DFT results

[GGA-PBE] CsCl-type AlIr (remark: doubtful): near-Fermi-level density of states (DOS, window half-width ≈ 0.4 eV) = 0.267 states/eV per atom
[GGA-PBEsol] TiSiC2 [P3m1], +1% [0001] uniaxial strain: average strain perpendicular to the loading direction = -0.283 %
[MACE-MPA-0 (machine-learned potential)] rock-salt TaC [Fm-3m], +1.6% biaxial strain in the (001) plane: V/N = 11 A^3/atom; vs experimental value: unstrained TaC (Fm-3m): volume = 11.04 Å³/atom (diffraction)
[HSEsol] delafossite CuGaO2 [R-3m]: calculated E_gap = 2.4 eV; vs experimental value: band gap = 2.55 eV (powder, optical absorption)
[GGA-PBEsol] B1 RbI: isotropic Poisson ratio (VRH) = 0.294, longitudinal acoustic velocity (polycrystalline average) = 2.229 km s⁻¹, polycrystalline transverse sound velocity = 1.204 km s⁻¹, Debye temperature from elastic wave velocities = 109.6 K; vs experimental value: Poisson's ratio = 0.31 (polycrystal, 298 K), longitudinal speed of sound = 2.24 km/s (298 K), transverse speed of sound = 1.16 km/s (B1, polycrystal), Debye temperature = 100.8 K (NaCl structure, from elastic constants)
[GGA-PBEsol] antiperovskite AlSc3C, cell parameters taken from Sc3PbC: near-Fermi-level density of states (DOS, window half-width ≈ 0.2 eV) = 0.224 states/eV per atom
[DFT-LDA] InAl2N3 [I-4m2]: calculated direct gap E_g,dir = 1.768 eV
[GGA-PBEsol] AgCuAl3 [P3m1]: ρ(300 K) = 12 micro-ohm cm
[r²SCAN] D019 SnNi3 (remark: doubtful): near-Fermi-level density of states (DOS, window half-width ≈ 0.2 eV) = 0.578 states/eV per atom
[GGA-PBEsol] dolomite MgCaC2O6, at 6 GPa (remark: doubtful): harmonic average of the effective mass of holes over crystal directions = 3.698 m_0
[PET-OMat-S (machine-learned potential)] antifluorite Na2Se, (110) biaxial strain, ε = -2%: V/N = 26 A^3/atom; vs experimental value: unstrained Na2Se (Fm-3m): volume = 26.31 Å³/atom (diffraction)
[GGA-PBEsol] AlIn2P3 [I-4m2]: lattice constant a = 4.058 angstrom, unit-cell edge length c = 17.19 angstrom, volumetric mass density = 4.100 g/cm^3, mean nearest-neighbour (NN) spacing = 2.461 angstrom
[PW91] Y2C [R-3m], at 3 GPa: V/N = 22 A^3/atom; vs experimental value: Y2C (R-3m) at ambient pressure: volume = 22.71 Å³/atom (diffraction)
[PBE+D3] antifluorite Li2Se: harmonic average of the effective mass of holes over crystal directions = 0.567 m_0
[GGA-PBEsol] AlCu2Ti [P4mm]: calculated E_gap = 0.0 eV
[GGA-PBE] Tl2SiF6 [Fm-3m]: CBM effective mass = 0.57 m_0
[GGA-PBEsol] AlGaP2 [P-4m2], (110) in-plane biaxial strain of +3.6%, no out-of-plane cell relaxation: harmonic average of the effective mass of holes over crystal directions = 0.237 m_0, strain energy per atom = 28.29 meV atom⁻¹
[optB86b-vdW] Sn2NiPd [P-3m1]: near-Fermi-level density of states (DOS, window half-width ≈ 0.2 eV) = 0.502 states/eV per atom, avg. Fermi velocity v_F = 7.368 10⁵ m/s
[GGA-PBEsol] cubic perovskite CaCsF3: calculated direct gap E_g,dir = 7.089 eV
[GFN1-xTB (tight binding)] wurtzite InN [P63mc], -2.4% biaxial strain in the (0001) plane: strain energy per atom = 8.563 meV atom⁻¹, mean in-plane normal stress in the tension-positive convention = -3.362 GPa
[MACE-MPA-0 (machine-learned potential)] AlB2-type NbB2, ε = +1% along [0001], all other strain components zero (remark: without LO-TO splitting): highest phonon wavenumber at q = 0 (without LO–TO splitting) = 757 cm-1
[GGA-PBEsol] hcp Zr: softest optical mode frequency at q = 0 (negative if unstable) = 67.77 cm-1, ρ_ph(300 K) in the ab plane = 53.67 micro-ohm cm, c-axis resistivity due to electron-phonon scattering at 300 K = 43.98 micro-ohm cm, electron-phonon coupling parameter = 0.726, electronic mean free path at T = 300 K = 3.076 nm; vs experimental value: resistivity = 41.7 μΩ cm (273 K), resistivity = 40.5 μΩ cm (hexagonal, 273 K, large crystals, mean value), electron–phonon coupling constant = 0.41 (hcp, by McMillan's formula, Coulomb pseudopotential taken as 0.13)
[DFT-LDA] SnBeS2 [P-4m2], cell parameters taken from BeZnS2: near-Fermi-level density of states (DOS, window half-width ≈ 0.2 eV) = 0.382 states/eV per atom, avg. Fermi velocity v_F = 4.977 10⁵ m/s
[DFT-LDA] Janus SnSSe [P3m1], (0001) biaxial strain, ε = +1%: calculated direct gap E_g,dir = 0.752 eV
[r²SCAN] Pt [Fm-3m]: near-Fermi-level density of states (DOS, window half-width ≈ 0.4 eV) = 1.426 states/eV per atom
[r²SCAN] hexagonal Na3Sb [P63/mmc]: lattice constant a = 5.327 angstrom, unit-cell edge length c = 9.488 angstrom, volumetric mass density = 2.717 g/cm^3, mean nearest-neighbour (NN) spacing = 3.116 angstrom; vs experimental value: a = 5.366 Å (Na3As type), density = 2.67 g/cm³ (hexagonal, calculated from crystal structure)
[PBE+SOC] half-Heusler SnNiHf [F-43m]: calculated direct gap E_g,dir = 0.860 eV
[GGA-PBEsol] AlInPAs [P3m1], (0001) biaxial strain, ε = +0.75%: relative change in the (0001) interplanar spacing = -0.383 %
[GLLB-SC] NaCl-type BaS, (111) biaxial strain, ε = +0.75%: CBM effective mass = 0.47 m_0
[DFT-LDA] C [R-3m], (0001) biaxial strain, ε = +2.4%: V/N = 9 A^3/atom; vs experimental value: unstrained C (Fd-3m): volume = 5.67 Å³/atom (323 K, diffraction)
[vdW-DF2] LiK7S4 [P-43m]: formation enthalpy = -1.4 eV per atom
[GGA-PBEsol] MoSi3C4 [P3m1]: near-Fermi-level density of states (DOS, window half-width ≈ 0.2 eV) = 0.171 states/eV per atom, arithmetic mean of the Voigt and Reuss shear moduli = 142.5 GPa, Hill Young's modulus E_H = 352.7 GPa, elastic modulus C11 = 443.8 GPa, elastic modulus C12 = 135.1 GPa, elastic modulus C13 = 87.24 GPa